First-principles data

AlRhTa (Imma, No. 74) was studied in HSE06 hybrid DFT, where its lowest optical phonon at the zone centre (negative if imaginary) equals -46.93 cm⁻¹.
AlTi₂N (P6₃/mmc, No. 194) was studied in PBEsol+DMFT, where its largest lasting moment of a d shell in the paramagnet equals 0.063 μB, its largest instantaneous moment of a d shell equals 1.553 μB and its mass enhancement of the quasiparticles equals 1.165.
Within MACE-MPA-0+D3(BJ) (machine-learned potential), monoclinic dicopper tin trisulfide (-0.5% uniaxial deformation along [001]) is found to have a lowest optical phonon at the zone centre (negative if imaginary) of 54.07 cm⁻¹.
Ga₂ZnTe₂Se₂ (C2, No. 5) was studied in DFT (PBEsol) (remark: doubtful), where its mean electronic relative permittivity equals 9.658 and its long-wavelength refractive index (mean over directions) equals 3.108.
Within DFT (PBEsol), RuLiSb₂O₆ (R3, No. 146) (at the lattice parameters of LiRuBi₂O₆) is found to have a density of states within about 0.2 eV of the Fermi level of 0.407 states/eV per atom.
Within r2SCAN meta-GGA, Mg₂STe (P3m1, No. 156) (under biaxial strain of +2.25% in the (0001) plane, other dimensions fixed) (remark: without LO-TO splitting) is found to have a highest zone-center phonon of 333 cm⁻¹.
AgPt₄ (C2/m, No. 12) was studied in DFT (PBEsol), where its volume equals 15.3 Å³ per atom.
Within HISS, silver sulphide (Ag₂S) (P2₁2₁2₁, No. 19) is found to have a theoretical band gap of 0.30 eV. In the lab, Ag2S (P21/c) shows a band gap of 0.92 eV.
WTa₂SiC₄ (P3m1, No. 156) was studied in MACE-MPA-0 (machine-learned potential), where its formation energy equals 0.06 eV per atom.
Sn₂ZrO₆ (P3̄1m, No. 162) was studied in DFT (PBEsol), where its long-wavelength refractive index (mean over directions) equals 2.180 and its birefringence (extraordinary less ordinary index) equals -0.050.
Within vdW-DF, SnPd₅Si (P4/mmm, No. 123) is found to have a density of states within about 0.2 eV of the Fermi level of 0.176 states/eV per atom.
Within DFT (PBEsol), aluminum nitride (AlN) (under biaxial strain of -0.75% in the (112̄0) plane) is found to have an energy relative to the unstrained cell of 1.506 meV/atom and a mean in-plane stress, positive in tension of -2.961 GPa.
Within DFT (PBEsol), CoRu7 (Fm-3m) is found to have a bulk modulus of 333 GPa.
Ge₃SiO₈ (C2/m, No. 12) was studied in r2SCAN meta-GGA, where its lattice constant a equals 8.690 Å, its lattice constant b equals 5.656 Å, its lattice constant c equals 4.365 Å, its density equals 5.789 g/cm³, its mean distance to the nearest neighbour equals 1.823 Å and its β of the conventional cell equals 90.18 °.
HfNbS₄ (P6̄m2, No. 187) was studied in MS-B86bl, where its density of states within about 0.2 eV of the Fermi level equals 0.536 states/eV per atom.
SnGaSe (C2/m, No. 12) was studied in HSE06+D3(BJ), where its theoretical band gap equals 0.00 eV.
Within HSE06 hybrid DFT, SnRh₂Mn (I4/mmm, No. 139) is found to have a longitudinal speed of sound in a polycrystal of 5.276 km/s, a transverse speed of sound in a polycrystal of 2.764 km/s and an elastic Debye temperature of 370.6 K.
ZnCdMg₂Te₄ (P4̄m2, No. 115) (under biaxial strain of +3% in the (110) plane) was studied in r2SCAN meta-GGA, where its energy relative to the unstrained cell equals 7.631 meV/atom and its mean in-plane stress, positive in tension equals 1.209 GPa.
Zn₄CdMg₃Te₈ (P3m1, No. 156) was studied in PET-OMAD-S (machine-learned potential), where its volume equals 30.7 Å³ per atom.
Within r2SCAN meta-GGA, Sr₅Se₃STe (Cm, No. 8) is found to have a formation energy of -2.31 eV per atom.
AgCu₃ (I4/mmm, No. 139) was studied in HSE06 hybrid DFT, where its lowest optical phonon at the zone centre (negative if imaginary) equals 111.5 cm⁻¹.
Mn2SiSe4 (Cmmm) was studied in r2SCAN meta-GGA (remark: without LO-TO splitting), where its highest zone-center phonon equals 379 cm⁻¹.
Within HSE06 hybrid DFT, B3 aluminium phosphide (under biaxial strain of +1% in the (110) plane) is found to have a theoretical band gap of 2.26 eV. In the lab, unstrained AlP (F-43m) shows a band gap of 2.5 eV (4 K, excitonic edge of the indirect gap).
Ni₂Co₂GeSi (P4mm, No. 99) was studied in DFT (PBEsol), where its bulk modulus equals 204 GPa.
Au₃CuAg₄As₄ (I4̄2m, No. 121) was studied in HSE06 hybrid DFT, where its volume equals 18.6 Å³ per atom.
Sr₂LiO₆I (R3̄, No. 148) was studied in DFT (PBEsol) (remark: without LO-TO splitting), where its highest zone-center phonon equals 715 cm⁻¹.
zinc blende manganese monoxide was studied in r2SCAN meta-GGA, where its lattice constant a equals 4.769 Å, its density equals 4.344 g/cm³, its mean distance to the nearest neighbour equals 2.065 Å and its mean distance from Mn to its 4 nearest neighbours equals 2.065 Å. As measured, MnO (Fm-3m) has a density of 5.4 g/cm³ (298 K).
TiIrAs (P-62m) was studied in DFT (PBEsol), where its density of states within about 0.2 eV of the Fermi level equals 0.812 states/eV per atom, its shear modulus (Hill average) equals 77.12 GPa, its Young's modulus (Hill average) equals 206.7 GPa, its elastic constant C11 equals 344.7 GPa, its elastic constant C12 equals 173.3 GPa and its elastic constant C13 equals 160.1 GPa.
HfTi₃C₃N (Amm2, No. 38) was studied in SevenNet-l3i5 (machine-learned potential), where its bulk modulus equals 245 GPa.
AlGaScN₃ (Imm2, No. 44) (under biaxial strain of -3% in the (001) plane) was studied in DFT (PBEsol), where its volume equals 9.3 Å³ per atom.
Within HSE06 hybrid DFT, BiScKCsTe₄ (P2/m, No. 10) is found to have a formation energy of -1.06 eV per atom.
Within DFT (PBEsol), Hg₄SeTe₃ (P4̄m2, No. 115) is found to have an elastic constant C44 of 20.16 GPa, a Poisson's ratio (Hill average) of 0.358, a longitudinal speed of sound in a polycrystal of 2.806 km/s, a transverse speed of sound in a polycrystal of 1.320 km/s and an elastic Debye temperature of 137.9 K.